Computed values

formula, space group, method, remark, computed band gap Eg [eV], measured
lithium ferrite, #212, hybrid DFT (HSE06), -, 3.07, "Li0.5Fe2.5O4 (alloy, spinel): optical gap 2.4 eV (absorption edge, (111) epitaxial film on Al2O3 (0001))"
MgNi₃(P₂O₇)₂, #14, hybrid DFT (HSE06), -, 5.33, -
Pb₂TmSbO₆, #12, hybrid DFT (HSE06), 4f levels left out, 3.42, -
SrCaPb, #62, DFT (r2SCAN), -, 0.59, -
Mn₂NbV₃O₁₂, #1, hybrid DFT (HSE06), -, 2.44, -
CsAgCl₂, #129, hybrid DFT (HSE06), -, 3.79, "CsAgCl2 (Cmcm): optical gap 4.38 eV (powder, indirect, microcrystals grown with NaCl additive (Na/Ag = 0.5), Tauc plot)"
BaCaSn₂Cl₈, #2, r2SCAN+rVV10, -, 3.67, -
BaLa₄Ti₄O₁₅, #165, hybrid DFT (HSE06), -, 4.23, "band gap 3.85 eV (powder, diffuse reflectance onset)"
CrW₂O₆, #143, hybrid DFT (HSE06), -, 0.57, -
Sc₅Ag₄In, #123, DFT (r2SCAN), -, 0.00, -
MnNbCl6, C2/c, hybrid DFT (HSE06), -, 1.58, -
TaP₃, #44, DFT (r2SCAN), -, 0.00, -
CaMg₂BiP, #156, hybrid DFT (HSE06), -, 1.20, -
CaMnTeO6, P312, GW (G0W0@r2SCAN), -, 4.41, -
C₁₆H₁₅NO₃, #2, hybrid DFT (HSE06), -, 3.29, -
KFeHfS₃, #11, hybrid DFT (HSE06), -, 1.08, -
Sc₈CSe₃S₃, #166, hybrid DFT (HSE06), -, 0.00, -
Cs₂LiVS₄, #70, hybrid DFT (HSE06), -, 2.54, -
RuPt, P4/nmm, DFT (r2SCAN), -, 0.00, -
KTlMnCl4, P21/m, r2SCAN+U+rVV10, -, 4.43, -
C₁₄H₁₀N₄, #2, hybrid DFT (HSE06), -, 3.46, -
Cs₂Tb₆N₂Te₇, #12, hybrid DFT (HSE06), 4f levels left out, 1.38, -
CaSb₃F₁₅, #19, hybrid DFT (HSE06), -, 5.85, -
Gd₂GeO₄(CO₃), #2, hybrid DFT (HSE06), -, 6.13, -